Calculated properties

Task: estimate the r2SCAN meta-GGA result for Sb2Se3 (P21/m).
Answer: first-shell ⟨d⟩ at the Sb site 3.072 Å

Q: What does r2SCAN meta-GGA give for Al2NP (P3m1) (+2% (0001) biaxial strain)?
A: The volume per atom is 15 Å³/atom.

Task: estimate the r2SCAN meta-GGA result for LuNbO4 (lutetium niobium oxide) (P-4m2) (at p = 8 GPa) (remark: doubtful).
Answer: electron band mass 0.66 m_0

Task: estimate the DFT (PBEsol) result for InCoO3 (Pm-3m).
Answer: net magnetic moment μ 0.3 Bohr magnetons per atom

Q: What does PET-OMat-S (machine-learned potential) give for ordered Sn0.1Si0.4Ge0.5 (I-4) (uniaxial [001] strain of -1.6%)?
A: The volume per atom is 23 Å³/atom.

Task: estimate the SevenNet-l3i5 (machine-learned potential) result for HfTaCSn (P3m1).
Answer: formation energy per atom 0.5 eV per atom

Q: What does RPBE give for Na2LiSc3S6 (sodium lithium scandium sulfide) (P2/m)?
A: The volume per atom is 19 Å³/atom.

Q: What does HSEsol give for a 2D sheet of BiSbSeTe2 (remark: doubtful)?
A: The EA is 4.6 eV.

Task: estimate the PBE+D3(BJ) result for stishovite (SiO2) (P42/mnm).
Answer: volume per atom 8 Å³/atom
In the lab, it shows a volume of 7.76 Å³/atom (diffraction).

Task: estimate the DFT (PBEsol) result for scheelite WSrO4 (I41/a) (uniaxial [001] strain of +3.6%).
Answer: volume per atom 15 Å³/atom

Task: estimate the PET-OMAD-S (machine-learned potential) result for stannite SnCdCu2Te4.
Answer: volume per atom 30 Å³/atom

Task: estimate the DFT (PBE) result for Co4Ge7Si (C2) (+1.5% uniaxial strain along [100]).
Answer: volume per atom 14 Å³/atom

Task: estimate the DFT (PBEsol) result for YInN2 (yttrium indium nitride) (R-3m) (at p = 4.5 GPa) (remark: without LO-TO splitting).
Answer: maximum zone-center phonon frequency (no LO-TO splitting) 562 cm^-1

Task: estimate the HSE06@PBE result for K2ReI6 (potassium rhenium iodide) (Fm-3m) (remark: not the ground state).
Answer: net magnetic moment μ 0.3 Bohr magnetons per atom

Task: estimate the TPSS result for a 2D sheet of WMo2S6 (tungsten molybdenum sulfide) (biaxial in-plane strain ε = +3.6%).
Answer: electron band mass 0.35 m_0

Q: What does DFT (PBE) give for Ti3Pd3GeSi2 (P-62m)?
A: The formation energy per atom is -0.8 eV per atom.